Crystal; Symmetry; System; Method; Remark; Result; lab value
Ta2SiGe; Pmmm; -; PBE; -; "crystallographic density Dx 11.67 g/cm^3; mean nearest-neighbour distance 2.628 Å; lattice constant a 3.584 Å; lattice parameter b 3.845 Å; unit-cell edge length c 4.777 Å; average of the 4 shortest interatomic distances from the Ta site 2.628 Å"; -
lead zirconate titanate 50/50; P4mm; +0.8% (001) biaxial strain; PBEsol; doubtful; electron band mass 0.84 mₑ; -
YHg; Pm-3m; -; PBEsol; -; atomic volume 25 Å3/atom; volume 24.96 Å³/atom (diffraction)
SnIn₃Cu₂; Amm2; P = 3 GPa; r2SCAN; doubtful; minimum distance from Sn to its nearest neighbors 2.889 Å; -
Ba2SnTiO6; P4mm; -; rigid-ion Morse (force field); doubtful; atomic volume 13 Å3/atom; -
PtHfS₄; P2/m; -; PBE+D3(BJ); -; B0 42 GPa; -
AlGaO₃; R3c; -; SevenNet-0 (machine-learned potential); -; atomic volume 9 Å3/atom; -
Ga₄CdMgO₈; F4̄3m; -; PBEsol; -; calculated bandgap 2.3 eV; -